CoAlCu2 (P4mm), on the lattice of CoNiCu2; DFT-PBE; net magnetic moment: 0.14 μB per atom
Mn3FeSi4 (R3, no. 146), uniaxially strained by +2% along [0001]; DFT-PBE; net magnetic moment: 0.37 μB per atom
SrAgFeO3 (P2/m); DFT-PBEsol; net magnetic moment: 0.50 μB per atom
CsVOF4 (Pnma, no. 62); DFT (r2SCAN); net magnetic moment: 0.00 μB per atom
Li4Mn3NiO8 (R-3m); WC (remark: not the ground state); net magnetic moment: 0.44 μB per atom
Fe2PtNi2 (R-3m); DFT (LDA); net magnetic moment: 1.38 μB per atom
CaCdFe5Zn5 (P3m1, no. 156); DFT (r2SCAN); net magnetic moment: 1.01 μB per atom
Sr2LuV3O8 (P4mm, no. 99); PBE+U; net magnetic moment: 0.00 μB per atom
half-Heusler TbNiSb; DFT-PBEsol; net magnetic moment: 2.00 μB per atom
Sm-123 (Ba2SmCu3O7); hybrid DFT (HSE06); net magnetic moment: 0.38 μB per atom
Bi2RuAlO6 (P4/mmm, no. 123); DFT-PBE; net magnetic moment: 0.11 μB per atom
ScCrSi (Amm2, no. 38); DFT-PBE; net magnetic moment: 0.00 μB per atom
CuMnP (P4/nmm, no. 129), uniaxially strained by +2.4% along [100]; DFT-PBEsol; net magnetic moment: 0.00 μB per atom
BaSr2Cr2O7 (I4/mmm, no. 139); DFT (r2SCAN); net magnetic moment: 0.33 μB per atom
LaFe6Co6B6 (R-3m, no. 166); DFT-PBE; net magnetic moment: 0.58 μB per atom
LaMn2Si2 (I4/mmm, no. 139), uniaxially strained by +4.5% along [110]; MS2; net magnetic moment: 0.81 μB per atom [experiment: LaMn2Si2 (I4/mmm): net moment = 0.688 μB/atom (give or take 0.08, the ferromagnetic component of a canted order, at 3 K, by neutron diffraction, on a powder)]
Mn2TlS2 (I4/mmm, no. 139); DFT-PBEsol; net magnetic moment: 0.27 μB per atom
CdCrO2 (Cmmm, no. 65); DFT-PBEsol; net magnetic moment: 0.07 μB per atom
MnFePtNi5 (P4/mmm, no. 123), -3% (100) biaxial strain, out-of-plane dimension fixed; DFT-PBEsol; net magnetic moment: 1.16 μB per atom
ZrCo2Sn (Fm-3m, no. 225), lattice fixed to that of TiCo2Sn; vdW-DF-C09 (remark: doubtful: the smearing may have much effect on the result); net magnetic moment: 0.37 μB per atom [experiment: unstrained ZrCo2Sn (Fm-3m): saturation moment per atom = 0.378 μB (at 4.2 or 5 K)]
rutile MnO2, (100)-plane biaxial strain: -0.5%; DFT-PBE; net magnetic moment: 0.00 μB per atom
VReS4 (P-6m2, no. 187), lattice fixed to that of MoReS4; r²SCAN+rVV10; net magnetic moment: 0.25 μB per atom
GdYGe2 (Amm2), +1% biaxial strain in the (100) plane, other dimensions held; DFT-PBEsol; net magnetic moment: 1.79 μB per atom
Co2PtPd (Pmmm, no. 47), (001)-plane biaxial strain: +1.5%; DFT-PBEsol; net magnetic moment: 1.10 μB per atom